compound  space group  system  method  remark  result  measured
luzonite-type In₀.₂₅Ga₀.₇₅As  -  (001) plane strained biaxially by +1.2%  PET-OMAD-S+D3(BJ) (machine-learned potential)  -  mean atomic volume 23.5 Å^3/atom  -
rock-salt SnTe  -  -  PW91  -  polycrystalline P-wave velocity 3.537 km s⁻¹; polycrystalline transverse sound velocity 2.102 km s⁻¹; θ_D from elastic constants 216.8 K  longitudinal speed of sound = 3.23 km/s (298 K), transverse speed of sound = 1838 m/s, or 1.838 km/s, Debye temperature = 184 K (from elastic constants, ultrasonic pulse echo)
manganese sulfide MnS₂  No. 227  uniaxial strain ε = +0.75% along [111]  DFT (PBEsol)  -  density of electronic states g(E) within roughly 0.4 eV on either side of the Fermi level 0.393 states/eV per atom; spin polarization near E_F -9.78 %; maximum local spin moment 2.646 μ_B; E(ε) − E(0) 0.130 meV/atom; tension-positive uniaxial stress 0.392 GPa  unstrained MnS2 (Pa-3): ordered moment = 5 μB (for Mn, 4.2 K)
3R-CuInO₂  -  uniaxial strain ε = -3% along [0001]  r2SCAN meta-GGA  -  mean atomic volume 13.7 Å^3/atom  unstrained CuInO2 (R-3m): volume = 13.60 Å³/atom (diffraction)
3R-MoSSe  -  (0001) plane strained biaxially by +1%  PBE+D3(BJ)  without LO-TO splitting  highest-frequency Γ mode without LO–TO splitting 430 1/cm  MoSSe (Janus 2H-type monolayer, P3m1): highest zone-centre phonon = 444 cm⁻¹ (monolayer, 10 K, Raman)
ordered Ga₀.₅Al₀.₅N  No. 160  P = 1.5 GPa  DFT (PBEsol)  -  calculated energy gap 2.72 eV  -
HgZnNCl  No. 156  -  DFT-LDA  -  heat of formation 0.00 eV per atom  -
thallium arsenide TlAs  No. 221  -  PBEsol+SOC  -  heat of formation 0.32 eV per atom  -